{"compound": "hexagonal magnesium boron nitride (Mg3BN3)", "space_group": "#194", "system": "+0.8% biaxial strain in the (10-10) plane", "method": "HSE06", "lattice constant c [Å]": 16.14, "D_calc [g/cm3]": 2.390, "mean nearest-neighbor separation [Å]": 1.743, "smallest first-neighbour distance of nitrogen [Å]": 1.338, "longest N–neighbour distance in the first coordination sphere [Å]": 2.052, "εzz (z normal to the (10-10) plane) [%]": -0.698, "measured": "Mg3BN3 (hexagonal, Mg3BN3(I), low-pressure phase, P63/mmc): density = 2.39 g/cm³; unstrained Mg3BN3 (P63/mmc): a = 3.545, c = 16.035 Å (diffraction)"}